C49 HfSi2 (Cmcm) was studied in DFT-r2SCAN, where its bulk modulus B equals 136 GPa. ThUC2 (R-3m) was studied in DFT-r2SCAN, where its bulk modulus B equals 144 GPa. Bi6MoO12 (R-3) was studied in DFT-r2SCAN, where its bulk modulus B equals 69 GPa. Sc2In (P63/mmc) was studied in DFT-r2SCAN, where its bulk modulus B equals 71 GPa. Cs3Mg2F7 (I4/mmm) was studied in DFT-r2SCAN, where its bulk modulus B equals 46 GPa. Within DFT-r2SCAN, Zr3Al3C5 (P6_3/mmc) is found to have a bulk modulus B of 206 GPa. Measurements on it find a bulk modulus of 202 GPa (ceramic). Within DFT-r2SCAN, Sc3TiO6 (Ia-3) is found to have a bulk modulus B of 187 GPa. Within DFT-r2SCAN, HfAu4 (I4/m) is found to have a bulk modulus B of 163 GPa. Within DFT-r2SCAN, K2P (R-3m) is found to have a bulk modulus B of 21 GPa. Within DFT-r2SCAN, HIO3 (P2_12_12_1) is found to have a bulk modulus B of 22 GPa. Within DFT-r2SCAN, Sr(OH)Cl (P6_3mc) is found to have a bulk modulus B of 40 GPa. LiLaRh2As2 (P-3m1) was studied in DFT-r2SCAN, where its bulk modulus B equals 115 GPa. Within DFT-r2SCAN, Zr2Ni7 (C2/m) is found to have a bulk modulus B of 197 GPa. CaC2-type LaC2 was studied in DFT-r2SCAN, where its bulk modulus B equals 97 GPa. Experiment gives it a bulk modulus of 76.3 GPa (tetragonal CaC2-type, 300 K, synchrotron powder XRD in diamond anvil cell). Co3MnO8 (P63mc) was studied in r2SCAN+U, where its bulk modulus B equals 160 GPa. Within r2SCAN+U, TiV2O7 (Pa-3) is found to have a bulk modulus B of 68 GPa. Li2ZnSiTe4 (I-42m) was studied in r2SCAN+rVV10, where its bulk modulus B equals 34 GPa. Within DFT-r2SCAN, TiSn2O6 (P42/mnm) is found to have a bulk modulus B of 217 GPa. Within DFT-r2SCAN, Cr3BO6 (Pnma) is found to have a bulk modulus B of 220 GPa. LiPbCl3 (R3c) was studied in r2SCAN+rVV10, where its bulk modulus B equals 23 GPa. Within DFT-r2SCAN, Sc3GeSe2 (Immm) is found to have a bulk modulus B of 84 GPa. Within DFT-r2SCAN, KAuO2 (Pmmm) is found to have a bulk modulus B of 57 GPa. cubic perovskite KMgH3 was studied in DFT-r2SCAN, where its bulk modulus B equals 38 GPa. zinc-blende CdS (spin-restricted) was studied in DFT-r2SCAN, where its bulk modulus B equals 60 GPa. In experiments on CdS (P63mc), the bulk modulus is 62 GPa.